- Pb2Mg3As2O2 in I4/mmm: WC computed band gap 0.00 eV
- ordered LiTa0.5Nb0.5O3 in Amm2, pressurized to 5 GPa: PBE0@PBE computed smallest direct gap 6.145 eV
- ilmenite cadmium metastannate: LDA (remark: doubtful: it includes the strain energy of another functional's geometry) energy of formation -1.79 eV per atom
- AlScYN3 in P3m1: r2SCAN bulk modulus 205 GPa
- NiAs-type CrSb in P63/mmc, +2.4% biaxial strain in the (10-10) plane: PBEsol volume 19.8 Å³ per atom [experiment: unstrained CrSb (P63/mmc): volume = 19.88 Å³/atom (diffraction)]
- PdNi3 in C2/m: MACE-MPA-0 (machine-learned potential) bulk modulus 192 GPa
- Mn3LiNaO6 in C2: PBEsol+U net moment 0.45 μB per atom
- AlBiO3 in I4/mcm: SCAN computed band gap 1.86 eV
- Co2PAs2Cl in P21, +3.6% shear strain between [001] and [010]: PBEsol (remark: doubtful: the average over energy may be far from the value at the Fermi level itself, and can even change the other way) density of states within about 0.4 eV of the Fermi level 0.359 states/eV per atom
- Zn2SrGe2 in I4/mmm: PBEsol volume 19.8 Å³ per atom
- CaI2 (calcium iodide) in P4_2/mnm: PBE volume 43.6 Å³ per atom
- η-InCu2 in P6_3/mmc: PBEsol volume 14.7 Å³ per atom